formula; symmetry; case; theory; remark; result; measured
rock-salt ZrN (110); Fm3̄m; 9.7 Å film; AM05; -; WF 2.1 eV; ZrN (Fm-3m): work function = 3.9 eV
VW₃Si₈ (010); Immm; 3.9 Å film; PBE; -; WF 4.5 eV; -
MgS; P3m1; neutral S on the Mg site (SMg) (site 7 of 8), 64-atom cell, Mg-rich; SevenNet-0 (machine-learned potential); -; ΔE_f 7.5 eV; -
zincite (ZnO); -; Ga-on-Zn substitution (GaZn), 25% Ga; PBE; -; "cell parameter a 3.326 angstrom; lattice constant c 5.359 angstrom; average bond length at the dopant site (4 nearest neighbors) 2.003 angstrom; change in average atomic volume 3.406 %"; -
magnesite (MgCO3); R-3c; neutral O vacancy, 30-atom cell; PBEsol; -; "calculated widest band gap in the vicinity of the Fermi level 3.347 eV; calculated energy separation between the highest filled and lowest empty states 3.347 eV"; -
Ag9Ga2Sn; P-3m1; -; MS2; doubtful: it includes the strain energy of another functional's geometry; enthalpy of formation 0.0 eV per atom; -
DyLaRu₆BC₃; P6̄m2; -; PBE; -; "density of states N(E) averaged over approximately E_F ± 0.4 eV 0.799 states/eV per atom; DOS spin polarization near E_F -38.09 %; largest on-site spin moment 4.635 μ_B"; -
SnO₂ (010); Pbca; 14.5 Å film; HSE03; -; ionisation energy 9.2 eV; SnO2 (rutile, P42/mnm): ionisation energy = 8.5 eV
AuCu₃Sn₄ (010); C2/m; 6.3 Å film; r2SCAN; -; calculated VBM–CBM gap 0.0 eV; -
LuGa₂AlO₆; R3; Mg-on-Al substitution (MgAl), 1 in 4; r2SCAN; -; "M_tot per cell 1 μ_B; largest on-site spin moment 0.083 μ_B"; -
NiSi (100); Pmmn; 8.8 Å film; r2SCAN; -; "average nearest-neighbor distance ⟨d_NN⟩ 2.292 angstrom; slab thickness d between the centres of the outermost atoms 7.334 angstrom; minimum interatomic distance 2.244 angstrom"; -
Al₆AsP₂Sb₃; Cm; -; PET-OMat-S (machine-learned potential); -; bulk elastic modulus 58 GPa; -